According to N12, AgCdIrH$_6$ (space group F$\bar{4}$3m) has a wavenumber of the lowest-lying optical phonon at the Brillouin zone centre (negative if imaginary) of -327.2 cm⁻¹, an average electronic part of the relative permittivity of 6.224, a mean long-wavelength refractive index of 2.495 and a birefringence (n$_e$ − n$_o$) of 0.000.
According to r²SCAN, Na$_2$ZnSiSe$_2$S$_2$ (space group C2) has a formation energy from the elements of -1.05 eV atom⁻¹.
According to HSE06, Pd3CuIn2 (space group P4/mmm) (remark: without LO-TO splitting) has a maximum zone-center phonon frequency (no LO-TO splitting) of 183 cm⁻¹.
At the r²SCAN level, scandium niobate (ScNbO$_4$) (space group P2$_1$/c) shows a unit cell dimension a of 5.703 Å, a length of lattice vector b of 4.782 Å, a length of lattice vector c of 5.690 Å, a theoretical density of 4.698 g/cm3, a ⟨d$_{NN}$⟩ of 1.989 Å and a conventional-cell β of 113.1 °.
At the PET-OMat-S (machine-learned potential) level, PbZnSnS$_3$ (space group P3m1) (remark: doubtful: it relaxed to a cell whose proportions differ from the given one's by over 8%) shows a V/N of 24.6 Å3/atom.
In the lab, TiO2 (rutile, P42/mnm) shows a highest zone-centre phonon of 826 cm⁻¹ (Raman-active B2g mode). At the LDA level, TiO2 (space group R3m) (remark: without LO-TO splitting) shows a maximum zone-center phonon frequency (no LO-TO splitting) of 754 cm⁻¹.
At the PBEsol level, Zr$_2$TaRh (space group P4/mmm) shows a V/N of 18.4 Å3/atom.
Experimentally, unstrained Ba2MnTeO6 (Fm-3m) has a volume of 13.82 Å³/atom (2 K, diffraction). At the PBE0 level, Ba$_2$MnTeO$_6$ (space group Fm$\bar{3}$m) (-1.5% biaxial strain in the (001) plane) (remark: not the ground state) shows a V/N of 13.7 Å3/atom.
According to rev-vdW-DF2, Ca$_3$Li$_2$Al (space group P4/mmm) (remark: doubtful: it includes the strain energy of another functional's geometry) has a formation energy from the elements of -0.08 eV atom⁻¹.
According to evGW@r2SCAN, Rb$_2$AgCl$_7$ (space group I4/mmm) has a theoretical VBM–CBM gap of 2.85 eV.
According to rSCAN, Co2AlSi2 (space group P-3m1) has a V/N of 12.1 Å3/atom.
According to MN15-L, Zr$_2$N (space group P4$_2$/mnm) (on the lattice of Ti2N) has a near-Fermi-level density of states (DOS, window half-width ≈ 0.2 eV) of 0.502 states/eV per atom.